Computed values

crystal, space group, case, theory, result, observed
Li2PdGe2, #141, -, r2SCAN, density 5.57 g/cc; E_hull (compound itself excluded from the hull) 26 meV per atom; cohesive energy (E_coh) 3.44 eV per atom; density of states at the Fermi level 0.31 per eV per atom, -
CaAlSi, #109, -, r2SCAN, lowest zone-center optical phonon frequency 133 1/cm; frequency of the highest optical mode at q = 0 neglecting LO–TO splitting 428 1/cm, -
HgGaBSe4, #7, -, G₀W₀@r²SCAN, "smallest direct quasiparticle gap from G0W0 on top of r2SCAN 2.39 eV; energy difference between the lowest direct and fundamental quasiparticle gaps (G₀W₀, r²SCAN starting point) 0.00 eV", -
KCu2TaS4, #3, -, r²SCAN+rVV10, volume 24.5 Å³ per atom, -
6R-tantalum disulfide, -, -, r²SCAN+rVV10, density 7.01 g/cc; E_hull (compound itself excluded from the hull) 6 meV per atom; cohesive energy (E_coh) 6.03 eV per atom, "TaS2 (phase not stated): density 6.86 g/cm³, cohesive energy 5.87 eV per atom"
Na3AlF6 (sodium hexafluoroaluminate), #205, no spin, r²SCAN+rVV10, volume 13.6 Å³ per atom, "Na3AlF6 (P21/c): volume 11.79 Å³/atom (295 K, diffraction)"
SrMgSbH, #156, -, r2SCAN, static dielectric constant κ 16.8, -
celestine (strontium sulfate), #62, -, HSE06, ΔEf -2.31 eV per atom, "formation enthalpy -346.5 kcal/mol (298 K, precipitate)"
B2 cesium bromide, -, -, r2SCAN, density 4.37 g/cc; cohesive energy (E_coh) 3.03 eV per atom, "density 4.43 g/cm³ (CsCl type), cohesive energy 591 kJ/mol (heats of formation)"
KAsS2, #9, -, "at 0 K, r²SCAN+rVV10", maximum clamped Pockels coefficient r^S 7.37 pm/V; maximum n³r (clamped) 56.3 pm/V; n³r^S/ε in the optimum orientation (ε ∥ applied field) 6.90 pm/V, -
LiNb2O4H, #166, -, rev-vdW-DF2, magnetic moment per atom 0.00 μ_B/atom, -
AgHg2PBr2, #122, -, "r²SCAN+D4, averaged at 300 K", avg. mh* 1.23 m₀, -